DFT results

According to RPBE, SnSi3 (P21/m) (remark: doubtful: it includes the strain energy of another functional's geometry) has a formation energy per atom of 0.2 eV atom⁻¹.
At the DFT (PBEsol) level, a 2D sheet of Pt2S3Se3Sn (remark: doubtful) shows an electron affinity χ of 4.5 eV.
At the DFT (LDA) level, a neutral Si vacancy (4-fold site) in Ge3Si3N8 (Imm2) (28-atom cell) shows a calculated largest energy gap near the Fermi level of 1.537 eV and a calculated electronic gap between occupied and empty levels of 0.000 eV.
According to PBE+D2, NaLiAl2O4 (C2/m) has an electron band mass of 0.44 m0.
According to DFT (r2SCAN), Ba2ClP(11-20) surface (R-3m) (4.6 Å thick film) has an electron affinity χ of 1.4 eV.
According to PBE+D3(BJ), a 2D sheet of CO2Ti2 (I-4m2) (2-layer) has an ionization potential of 6.7 eV.
According to DFT (PBE), a neutral O vacancy in GeN2OSi (P21) (30-atom simulation cell) has a calculated largest energy gap near the Fermi level of 3.676 eV and a calculated electronic gap between occupied and empty levels of 3.676 eV.
At the DFT (PBEsol) level, O substituting for N (next to 3 Hf, 2 Ti and 1 Zr) in Hf2ZrTiN4 (P2/m) (25% O) shows a D(E) averaged from about 0.4 eV below to about 0.4 eV above EF of 0.355 states/eV per atom.
According to DFT (PBEsol), the (001) surface of Co2GeSi (P21) (9.0 Å film) has an average nearest-neighbor distance ⟨dNN⟩ of 2.279 Å, a geometric slab thickness excluding atomic radii of 8.302 Å and a shortest interatomic contact of 2.206 Å.
At the PBE0@PBE level, ordered Sn0.5Si0.5C(11-20) surface (P63mc) (8.4 Å thick film) shows an electron affinity χ of 4.1 eV.
At the WC level, AlGaO3(0001) surface (R-3) (8.9 Å thick film) (remark: doubtful: it includes the strain energy of another functional's geometry) shows a surface formation energy of 1.3 J m⁻².
At the DFT (PBEsol) level, Ag3AsCa3P2(10-10) surface (P-62m) (6.0 Å thick film) shows a vacuum work function of 2.8 eV.
According to DFT (LDA), PtNiSi2 (Pmn21) has a D(E) averaged from about 0.4 eV below to about 0.4 eV above EF of 0.272 states/eV per atom.
At the DFT (PBEsol) level, CaHfRb2Se4(010) surface (C2/m) (6.1 Å thick film) shows an average nearest-neighbor distance ⟨dNN⟩ of 2.796 Å, a geometric slab thickness excluding atomic radii of 5.022 Å and a shortest interatomic contact of 2.473 Å.
At the DFT (PBEsol) level, AsGa6N3P2 (P1) shows a lattice parameter a of 3.512 Å, a lattice constant b of 5.749 Å and a c-axis length of 9.484 Å.
At the DFT (PBEsol) level, CuAl2-type diiron boride(101) surface (4.8 Å thick film) shows a surface formation energy of 3.1 J m⁻².
At the HSE06@PBE level, a sheet of BiInSe3 (R3m) (1 layer) (remark: doubtful) shows an ionization potential of 6.5 eV.
At the PW91 level, Br substituting for S (site 2 of 3) in ZrTi2S6 (P-3m1) (16.7% Br) (remark: doubtful) shows a net spin magnetic moment per cell of 0.000 μ_B and a largest on-site spin moment of 0.000 μ_B.
According to PBE+D3(BJ), AsIn2N(100) surface (Pmn21) (5.8 Å thick film) has a calculated minimum direct band gap of 0.752 eV.
At the rigid-ion Morse (force field) level, magnesium titanate (C2/m) (remark: doubtful: it relaxed to a cell whose proportions differ from the given one's by over 8%) shows an arithmetic mean of the Voigt and Reuss shear moduli of 54.88 GPa, an isotropic Young's modulus in the Voigt–Reuss–Hill (VRH) scheme of 138.9 GPa, a νH of 0.266, a polycrystalline longitudinal sound velocity of 7.055 km s⁻¹, a S-wave velocity of the polycrystalline material of 3.986 km s⁻¹ and a Debye characteristic temperature from elastic data of 583.9 K. In the lab, MgTiO3 (R-3) shows a Debye temperature of 687 K (from elastic constants, from the density and sound velocities measured by Liebermann). In the lab, MgTiO3 (ilmenite structure, R-3) shows a longitudinal speed of sound of 8.38 km/s (polycrystal) and a transverse speed of sound of 4.49 km/s (polycrystal).
According to hybrid DFT (HSE06), ordered Sc0.5In0.5N(110) surface (P4/mmm) (4.6 Å thick film) has an ionization potential of 4.1 eV.
According to PBE+U, N replacing O (next to 3 Al and 1 Mg) in Al4MgO8Zn (F-43m) (12.5% N doping) has a calculated largest energy gap near the Fermi level of 2.851 eV and a calculated electronic gap between occupied and empty levels of 0.000 eV.
At the DFT (LDA) level, MnP-type nickel monosilicide(001) surface (Pnma) (8.3 Å thick film) (remark: doubtful: it includes the strain energy of another functional's geometry) shows a surface formation energy of 2.3 J m⁻².
According to DFT (PBEsol), the (11-20) surface of In2GaPAs2 (P3m1) (6.2 Å film) has an electron affinity χ of 4.7 eV.